## Y2CN2O2 in P-3m1
HSE06 results
calculated energy gap: 5.22 eV

## Li3RhO4 in Cmmm, +2% biaxial strain in the (010) plane, other dimensions held
revPBE0 results
calculated energy gap: 3.03 eV

## Ga4Al3NP6 in R3m
HISS results
calculated energy gap: 1.68 eV

## RbMgSb in P4/nmm, No. 129, pressurized to 0.5 GPa
HSE06 results
calculated energy gap: 1.67 eV

## Ta2MoWN4 in Amm2, No. 38
rMS-RPBEl results
calculated energy gap: 0.00 eV

## SrSb2SnO6 in R3, No. 146
r2SCAN results
remark: doubtful
calculated energy gap: 3.62 eV

## CsK3AuCl3 in Pm-3m, No. 221, +3% (111) biaxial strain
HSE06 results
calculated energy gap: 4.43 eV

## KRb3Sr4Bi4 in I4mm, No. 107, (001) biaxial strain, ε∥ = +3.6%, ε⊥ = 0
HSE06 results
calculated energy gap: 0.96 eV

## TeO3 in Pnma, No. 62
HSE12s+SOC results
calculated energy gap: 3.47 eV
measured: TeO3 (VF3-type rhombohedral (phase I, beta-TeO3), R-3c): band gap 3.25 eV (powder)

## InCdGaF6 in P312, No. 149, +2.4% (0001) biaxial strain
PBE0+SOC results
calculated energy gap: 4.27 eV

## CuAu-ordered CuInS2 in P-4m2, No. 115
HSE06 results
calculated energy gap: 1.17 eV
measured: CuInS2 (I-42d): band gap 1.39 eV (powder, diffuse reflectance)

## YCuP2 in I-4m2
r2SCAN+rVV10 results
calculated energy gap: 0.00 eV

## Pt2InF8 in C2/m, No. 12, (010) biaxial strain, ε∥ = +3%, ε⊥ = 0
HSE06 results
calculated energy gap: 0.00 eV

## BaSeI in C2/m, No. 12
r2SCANh results
calculated energy gap: 1.54 eV

## MgZnO2 in R3m, No. 160
HSE06 results
calculated energy gap: 3.18 eV
measured: MgZnO2 (alloy, P63mc): band gap 4.5 eV (film)

## Mn2CoGa in F-43m, +3.6% biaxial strain in the (001) plane, other dimensions held
HSE06 results
calculated energy gap: 0.00 eV
measured: unstrained Mn2CoGa (F-43m): band gap 0 eV (metallic, no gap)